At the PBE level, MgZn5O6 (R3) (-1% biaxial strain in the (0001) plane) shows a theoretical minimum vertical band gap of 1.111 eV.

According to PBEsol, a 2D sheet of InS has an average nearest-neighbor distance ⟨d$_{NN}$⟩ of 2.514 angstrom, a height difference Δz between the highest and lowest atoms of 5.156 angstrom, a unit-cell edge length a of 3.832 angstrom and an average nearest-neighbor distance at the 3-coordinate S site of 2.514 angstrom.

According to PBE+D3(BJ), matlockite-type BiOCl (remark: without LO-TO splitting) has a highest Γ-point phonon frequency of 466 1/cm.

According to PBEsol+D3(BJ), BiAlO$_{3}$ (R3m, No. 160) (at p = 7.5 GPa) has an average electron effective mass of 0.26 m_e.

According to MACE-MPA-0 (machine-learned potential), RuCo3Si4 (R3) (+3.6% shear strain between [1-100] and [0001]) has a strain energy E$_{s}$ of 5.716 meV per atom and a shear stress component of 4.465 GPa.

According to PBE, cubic perovskite cesium cadmium fluoride (Pm-3m) has a lowest zone-center optical phonon frequency (negative if imaginary) of 73.38 1/cm, a mean clamped-ion dielectric constant of 2.611, a static refractive index n(0) averaged over directions of 1.616 and a n$_{e}$ − n$_{o}$ of 0.000.

According to PBEsol, CrMoN$_{2}$ (P-3m1, No. 164) ((0001) biaxial strain, ε = +1%) has a strain perpendicular to the (0001) plane of -0.540 %.

According to PBE, AuCu3-type ScIn$_{3}$ (Pm-3m, No. 221) has a volume of 23.4 Å³ per atom. Experiment gives ScIn3 (Pm-3m) a volume of 22.18 Å³/atom (diffraction).

According to SevenNet-l3i5 (machine-learned potential), PbSrTi$_{2}$O$_{6}$ (P4mm, No. 99) has a formation energy of -2.72 eV atom⁻¹.

According to optB88-vdW, NbWSe2Te2 (P3m1) has a mean density of states in a window of roughly ±0.2 eV centred on E$_{F}$ of 0.563 states/eV per atom, a G$_{Hill}$ of 20.84 GPa, an E$_{Hill}$ of 53.33 GPa, a C$_{11}$ of 128.3 GPa, a C$_{12}$ of 36.05 GPa and a C$_{13}$ of 11.04 GPa.

According to HSE06@PBE, Y2TaNbO8 (P2) (at 12 GPa) (remark: doubtful: the step to a band edge, which was taken from another method's bands, may not hold here) has a theoretical band gap of 5.56 eV.

According to LAK, Sr$_{2}$IrO$_{4}$ (I4/mmm, No. 139) (remark: doubtful: it includes the strain energy of another functional's geometry) has a formation energy of -2.23 eV atom⁻¹.

According to PBEsol, zinc-blende AlP (F-43m, No. 216) has a theoretical band gap of 1.45 eV. In the lab, it shows a band gap of 2.5 eV.

At the PBE level, ZrOSe (P-4m2, No. 115) (remark: doubtful: it relaxed to a cell whose proportions differ from the given one's by over 8%) shows an average electron effective mass of 0.60 m_e.

According to PBE, HfGeSi$_{2}$O$_{8}$ (Cmm2, No. 35) (remark: doubtful: it includes the strain energy of another functional's geometry) has a formation energy of -2.43 eV atom⁻¹.

At the PBE level, MnVO$_{3}$ (R-3, No. 148) (at p = 6 GPa) shows a volume of 10.0 Å³ per atom.

At the PBE level, NiFe (R-3m, No. 166) shows a volume of 11.3 Å³ per atom. Experimentally, NiFe (P4/mmm) has a volume of 11.49 Å³/atom (diffraction).

At the PBE level, Ge$_{4}$O$_{5}$ (I4/m, No. 87) shows a volume of 14.8 Å³ per atom.

At the PBE+D3(BJ) level, WMoS4 (P-6m2) (+1.5% biaxial strain in the (0001) plane) shows a strain perpendicular to the (0001) plane of -0.490 %.

According to PET-MAD-S 1.6 (machine-learned potential), ZrWGe$_{4}$ (P2, No. 3) has a lowest zone-center optical phonon frequency (negative if imaginary) of 86.56 1/cm.

According to PBE, La4AgHgCu2Sb8 (I-42m) (-2% uniaxial strain along [001]) has a ⟨ε$_{⊥}$⟩ of 0.528 %.

According to PBEsol, HfZrCN (R3m, No. 160) has a mean density of states in a window of roughly ±0.2 eV centred on E$_{F}$ of 0.240 states/eV per atom and an average v$_{F}$ of 8.489 10⁵ m/s.

At the PBEsol level, Sc$_{2}$AlN$_{3}$ (Immm, No. 71) (+6.75% shear deformation between [001] and [100]) (remark: doubtful) shows a lowest zone-center optical phonon frequency (negative if imaginary) of 102.5 1/cm.

At the PBEsol level, B2 ScRu (Pm-3m, No. 221) (at p = 8 GPa) shows a mean density of states in a window of roughly ±0.2 eV centred on E$_{F}$ of 0.832 states/eV per atom, an average v$_{F}$ of 5.608 10⁵ m/s and a melting temperature of 2272 K. When ScRu (CsCl type, Pm-3m) at ambient pressure is measured, the melting point is 2210 °C.

At the PBE level, LiInO$_{2}$ (I4$_{1}$/amd, No. 141) (under biaxial strain of +2.4% in the (001) plane, other dimensions fixed) shows an average nearest-neighbor distance ⟨d$_{NN}$⟩ of 2.207 angstrom, a minimum first-shell coordination distance d$_{min}$ of Li of 2.248 angstrom and a largest Li–ligand distance in the first coordination shell of 2.248 angstrom.

At the PBE level, B₄Ir₆LuY (P6/mmm) shows a mass density of 14.98 g/cm³, an average nearest-neighbor distance ⟨d$_{NN}$⟩ of 2.377 angstrom, a unit-cell edge length a of 5.429 angstrom, a lattice parameter c of 6.343 angstrom and an average nearest-neighbor distance at the 20-coordinate Y site of 3.147 angstrom.

At the PBEsol level, In3P2As (Cm) (Cm order with 44% unlike pairs) shows a volume of 26.2 Å³ per atom.

At the SevenNet-0 (machine-learned potential) level, SiO2 (P6222) (at 4 GPa) shows an enthalpy difference with respect to the P63/mmc structure of -81.41 meV per atom.

At the rVV10 level, GeSc$_{2}$Se$_{2}$Te$_{2}$ (R3m, No. 160) shows a mean density of states in a window of roughly ±0.2 eV centred on E$_{F}$ of 0.205 states/eV per atom.

At the rev-vdW-DF2 level, Si$_{6}$C$_{5}$Ge (P3m1, No. 156) shows a unit-cell edge length a of 3.065 angstrom, a lattice parameter c of 18.07 angstrom, a mass density of 3.404 g/cm³ and an average nearest-neighbor distance ⟨d$_{NN}$⟩ of 1.936 angstrom.

At the PBEsol level, ZrNbTi2Si4 (Cmmm) shows a mean density of states in a window of roughly ±0.2 eV centred on E$_{F}$ of 0.575 states/eV per atom.

At the r²SCAN level, CuBeCl4 (P-4m2) shows a net magnetic moment μ of 0.17 Bohr magnetons per atom.